| crystal | symmetry | case | theory | volume per atom [Å3/atom] | expt. |
|---|---|---|---|---|---|
| 2H-Si | - | +2.4% biaxial strain in the (0001) plane | DFT-r2SCAN | 21.0 | unstrained Si (Fd-3m): volume 20.02 Å³/atom (298 K, diffraction) |
| Mo3Ru3P2 | Pm | - | DFT-PBEsol | 14.0 | - |
| In2AlB3As6 | P-6 | - | rev-vdW-DF2 | 23.0 | - |
| InScN2 | P3m1 | P3m1 order with 38% unlike pairs | PET-MAD-S 1.6 (machine-learned potential) | 14.9 | - |
| Ba3ZrHf2O9 | Cmmm | - | DFT-PBE | 15.0 | - |
| LiBiO3 | R3 | - | SevenNet-l3i5 (machine-learned potential) | 13.2 | - |
| InI | Cmcm | at 3 GPa | DFT-r2SCAN | 33.2 | InI (Cmcm) at ambient pressure: volume 37.20 Å³/atom (diffraction) |
| SiC3 | P-6m2 | - | revPBE+D3(BJ) | 11.3 | - |
| TiSiO4 | I41md | - | MACE-MPA-0 (machine-learned potential) | 9.3 | - |
| Mn2PdZn | P4/mmm | - | DFT-PBE | 14.6 | - |
| La2LuAlO6 | C2/m | -1.6% uniaxial strain along [001] | DFT (LDA) | 12.2 | - |
| InPNi2O6 | R3 | - | CHGNet 0.3.0 (machine-learned potential) | 10.0 | - |
| HfZr2MoSi4 | Pmmm | at 10 GPa | DFT-PBEsol | 15.5 | - |
| LiNiAl2 | Fm-3m | - | PET-OMAD-S (machine-learned potential) | 12.4 | - |
| Pb2HfTiO6 | Pmm2 | - | rSCAN | 13.4 | - |
| Hf3ZrN2 | Amm2 | at 5 GPa | PET-OMat-S (machine-learned potential) | 15.3 | - |